Task: estimate the r2SCAN result for PdBa2Se (R-3m, No. 166).
Answer: average electron effective mass 0.32 m₀

Q: What does BEEF-vdW give for NbMoCN (P-6m2)?
A: The average DOS within approximately ±0.4 eV of the Fermi level is 0.373 states/eV per atom.

Task: estimate the HSE06 result for C_N (7-fold site) in Sr3Li4Si2N6 (C2/m, No. 12) (substituted fraction x = 1/18) (remark: doubtful).
Answer: calculated largest Eg near the Fermi energy 1.512 eV

Q: What does r2SCAN+D3(BJ) give for a neutral V vacancy (next to 2 C and 4 N) in Ti4V3C2N5 (P-1) (28-atom cell)?
A: The average DOS within approximately ±0.4 eV of the Fermi level is 0.362 states/eV per atom.

Task: estimate the HSE06 result for neutral La_Sr in LaSrPSe (R3m, No. 160) (28 atoms per supercell).
Answer: calculated largest Eg near the Fermi energy 1.420 eV and calculated energy gap between occupied and unoccupied states 0.000 eV

In the lab, Cu3PS4 (Pmn21) shows a = 7.289, b = 6.334, c = 6.083 Å (single crystal, 296 K, single-crystal XRD, on the paper's own axes).
Q: What does r2SCAN give for copper thiophosphate (Pmn2_1, No. 31)?
A: The cell length a is 7.215 Å, the unit-cell parameter b is 6.286 Å and the c lattice constant is 6.036 Å.

Q: What does HSE06 give for Hf2CN (P4/nmm, No. 129)?
A: The calculated band gap Eg is 0.00 eV.

Q: What does LDA give for a 2D sheet of Bi2Sb2Se3Te3 (P2/m, No. 10) (1 ML) (remark: doubtful: it includes the strain energy of another functional's geometry)?
A: The E_form is -0.16 eV atom⁻¹.

Task: estimate the r2SCAN result for WPtAl (I-4m2).
Answer: cell length a 4.083 Å and c lattice constant 21.94 Å

Q: What does PBEsol give for P substituting for Sn (site 1 of 4) in Si3GeSn2 (P3m1) (1 in 12)?
A: The average DOS within approximately ±0.4 eV of the Fermi level is 0.195 states/eV per atom.

Task: estimate the PET-MAD-S 1.6 (machine-learned potential) result for the (001) Ga5CuPd6 surface (P2/m, No. 10) (12.3 Å thick film).
Answer: E_surf 1.20 J m-2

Q: What does PBEsol give for Lu_Ag in alpha′-InAg3 (substituted fraction x = 1/24) (remark: doubtful)?
A: The average DOS within approximately ±0.4 eV of the Fermi level is 0.326 states/eV per atom.

Task: estimate the PBEsol result for Ni5Pt4Mn (P4/m, No. 83).
Answer: elastic modulus C13 184.2 GPa, elastic modulus C33 280.7 GPa, elastic modulus C44 131.0 GPa, largest on-site spin moment 3.327 μB, Voigt-Reuss-Hill Poisson ratio ν_VRH 0.315 and longitudinal wave velocity of the polycrystalline aggregate 4.878 km/s

Q: What does r2SCAN+SOC give for Sc2S2Se (Immm, No. 71) (remark: doubtful: it includes the strain energy of another functional's geometry)?
A: The E_form is -2.14 eV atom⁻¹.

Q: What does r2SCAN give for the (100) MgRb2CsBr5 surface (Immm, No. 71) (10.5 Å thick film)?
A: The electron affinity is 1.41 eV.

Q: What does r2SCAN give for neutral v_P (site 1 of 2) in In3P2As (P6_3mc, No. 186) (36-atom simulation cell, with respect to the elemental phases)?
A: The E_form is 2.92 eV.